According to HISS, BrCl$_5$Cs$_2$Ge (I4mm, no. 107) has a computed smallest direct gap of 3.872 eV, a hole mass (harmonic mean over directions) of 1.608 m_e, a shear modulus (Hill average) of 5.35 GPa, a Young's modulus (Hill average) of 13.56 GPa, an elastic constant C11 of 18.48 GPa and an elastic constant C12 of 4.95 GPa.
At the MACE-MPA-0 (machine-learned potential) level, Li2CaCd2Te4 (C2/m) shows an energy of formation of -0.82 eV/atom.
At the r²SCAN+D3(BJ) level, As$_2$Ga$_6$InN$_5$ (R3m, no. 160) shows a density of states within about 0.4 eV of the Fermi level of 0.103 states/eV per atom.
At the rMS-RPBEl level, CoRh$_2$Ru$_2$ (Immm, no. 71) shows a density of states within about 0.2 eV of the Fermi level of 1.004 states/eV per atom, a spin polarisation near the Fermi level of -3.99 % and a largest spin moment on one atom of 1.364 μB.
At the HSE06 level, LaAu2B2C (I4/mmm) shows a lowest optical phonon at the zone centre (negative if imaginary) of 46.48 cm⁻¹.
At the HSE06 level, PbLaS2F (P4/nmm) shows a volume of 24.3 Å³/atom.
According to HSE06+D3, Br3F (Cmc21) (at 6 GPa) has a longest distance from F to its first shell of neighbours of 1.898 Å and a change in volume of -29.93 %.
At the SCAN+rVV10 level, C$_4$Ru$_2$TiW (Pmm2, no. 25) (remark: doubtful: it includes the strain energy of another functional's geometry) shows an energy of formation of 0.06 eV/atom.
According to LDA, thortveitite (Sc2Si2O7) (C2/m) (+1.5% biaxial strain in the (100) plane) has a computed smallest direct gap of 4.420 eV.
According to PBEsol, CoO$_2$Pt delafossite has a density of states within about 0.2 eV of the Fermi level of 0.176 states/eV per atom, a mean Fermi velocity of 6.277 10⁵ m/s, a Drude plasma energy (mean over directions) of 4.593 eV, a Drude plasma energy (in the basal plane) of 5.624 eV, a resistivity times mean free path, ρλ (mean over directions) of 21.52 10⁻¹⁶ Ω m² and a resistivity times mean free path, ρλ (in the basal plane) of 14.35 10⁻¹⁶ Ω m².
According to r2SCAN, cristobalite-type NOP (I2$_1$2$_1$2$_1$, no. 24) (remark: without LO-TO splitting) has a top optical phonon of 1283 cm-1.
At the SevenNet-0 (machine-learned potential) level, C$_2$CdNiO$_6$ (R$\bar{3}$, no. 148) ((0001) in-plane biaxial strain of -1%) shows a lowest optical phonon at the zone centre (negative if imaginary) of 117.5 cm⁻¹.
At the optB88-vdW level, LaPdSn (P$\bar{6}$m2, no. 187) shows a density of states within about 0.2 eV of the Fermi level of 0.463 states/eV per atom and a mean Fermi velocity of 4.646 10⁵ m/s.
According to HSE06, KHF2 (R-3m) has a lowest optical phonon at the zone centre (negative if imaginary) of 129.2 cm⁻¹.
According to vdW-DF3-opt1, AgLiNaSb (P6$_3$mc, no. 186) ((0001) in-plane biaxial strain of +1%) has a lowest optical phonon at the zone centre (negative if imaginary) of 34.77 cm⁻¹.
At the vdW-DF2 level, In$_2$N$_4$SnZn (Pmm2, no. 25) shows a highest zone-centre vibration of the computed cell of 556.9 cm⁻¹.
Experimentally, Fe3Ge (P63/mmc) has a volume of 12.21 Å³/atom (diffraction). According to HSE06, Fe$_3$Ge (Pm$\bar{3}$n, no. 223) has a volume of 12.8 Å³/atom.
In experiments on unstrained Ba2CaWO6 (I4/m), the optical gap is 3.6 eV (at room temperature, from the onset of optical absorption). According to DD-r²SCANH, Ba$_2$CaWO$_6$ (barium calcium tungsten oxide) (C2/m, no. 12) (uniaxial strain ∥ [001]: -2%) has a computed smallest direct gap of 5.295 eV.
At the r2SCAN level, NiSiZr (I4/mmm, no. 139) shows a density of states within about 0.2 eV of the Fermi level of 0.649 states/eV per atom, a Drude plasma energy (mean over directions) of 3.962 eV, a Drude plasma energy (in the basal plane) of 3.231 eV, a Drude plasma energy (along c) of 5.120 eV, a resistivity times mean free path, ρλ (mean over directions) of 12.12 10⁻¹⁶ Ω m² and a resistivity times mean free path, ρλ (in the basal plane) of 15.11 10⁻¹⁶ Ω m².
At the PET-OMAD-S (machine-learned potential) level, HgCN$_2$ (mercuric cyanamide) (R$\bar{3}$m, no. 166) shows an elastic constant C11 of 73.14 GPa, an elastic constant C12 of 88.61 GPa, an elastic constant C13 of 69.60 GPa, an elastic constant C33 of 191.1 GPa and an elastic constant C44 of -3.62 GPa.
According to HSE06, LiNaTe (F$\bar{4}$3m, no. 216) (remark: doubtful: it includes the strain energy of another functional's geometry) has an energy of mixing from Li2Te and Na2Te in the Fm-3m structure of 50.22 meV/atom.
According to SOGGA11, AsBe$_4$K$_4$P$_3$ (Imm2, no. 44) has a mean electron mass of 0.32 m_e.
According to PET-OMAD-S (machine-learned potential), BaMgS$_2$ (Pnma, no. 62) has a bulk modulus of 43 GPa.
At the HSE06 level, AgCuSc$_2$Se$_4$ (I$\bar{4}$2m, no. 121) (uniaxial strain ∥ [001]: -0.75%) shows a computed band gap of 2.34 eV.